Formula & Space group & Functional & Volume [Å³ per atom] & observed \\
\hline
ordered Nd$_{2}$Zr$_{1.5}$Ti$_{0.5}$O$_{7}$ & R$\bar{3}$m & r²SCAN & 14 & - \\
MnNbB & P$\bar{6}$2m & r²SCAN & 11 & - \\
BeZnSi$_{2}$O$_{6}$ & Ibam & r²SCAN & 12 & - \\
Bi$_{3}$Zr$_{2}$Sc$_{3}$ & P6$_{3}$/mcm & r²SCAN & 24 & - \\
Sn$_{3}$Pt$_{4}$PdCa$_{2}$ & P$\bar{4}$m2 & r²SCAN & 21 & - \\
Ce4SnSe3 & I4/mmm & r²SCAN+rVV10 & 29 & - \\
NiSc$_{4}$Ge$_{3}$ & Pmm2 & r²SCAN & 19 & - \\
Tb2O2(CO3) & Cmcm & r²SCAN & 12 & - \\
CdSrKBr$_{5}$ & C2/c & r²SCAN+rVV10 & 37 & - \\
BaPdZn11 & C2/m & r²SCAN & 17 & - \\
Y$_{6}$GeSe$_{2}$S$_{3}$ & C2/m & r²SCAN & 23 & - \\
BaLi$_{2}$P$_{2}$O$_{7}$ & C2/c & r²SCAN & 12 & volume = 12.82 Å³/atom (293 K, diffraction) \\
LaCa$_{2}$LiSe$_{4}$ & P2/m & r²SCAN+rVV10 & 26 & - \\
(NH4)2MoF6 & P-3m1 & r²SCAN+U+rVV10 & 8 & - \\
Sc3Mg2 & R-3m & r²SCAN & 24 & - \\
PtPd$_{12}$Fe$_{3}$ & P4/mmm & r²SCAN & 15 & - \\
AuPdRh$_{2}$Mg$_{4}$ & R$\bar{3}$m & r²SCAN & 15 & - \\
Na3LiMn2O6 & C2/m & r²SCAN+U & 10 & - \\
K3Ce2ZrSe6 & C2/m & r²SCAN+rVV10 & 29 & - \\
C9H12Cu2N8O3 & P-1 & r²SCAN+rVV10 & 10 & - \\
Ni$_{3}$Sr$_{2}$ & Cmce & r²SCAN & 20 & - \\
Ca4Rh8P7 & P21/m & r²SCAN & 17 & - \\
Rh$_{2}$Sr$_{3}$Sb$_{3}$ & Cmcm & r²SCAN+rVV10 & 26 & - \\
Zr$_{2}$ScYAs$_{4}$ & P2/m & r²SCAN & 21 & - \\